DFT results

compound	space group	method	result	measured
NiFe2O4	Imma	r2SCAN+U	calculated least direct gap 1.88 eV	-
OsSr3LiO6	#167	r2SCANh	calculated least direct gap 2.51 eV; density 6.19 g/cm³	-
AgF3	#178	HSE06	calculated least direct gap 2.28 eV	-
Mo2LiO4	#74	r2SCAN+U	calculated least direct gap 1.27 eV	-
ZnTe	#216	HSE06	calculated least direct gap 2.32 eV	band gap = 2.39 eV (2 K)
RuScBiKO6	#146	HSE06	calculated least direct gap 2.31 eV; density 6.25 g/cm³	-
RhMnO3	#194	r2SCAN+U	calculated least direct gap 0.83 eV	-
VRhO4	#30	r2SCAN	calculated least direct gap 0.64 eV	-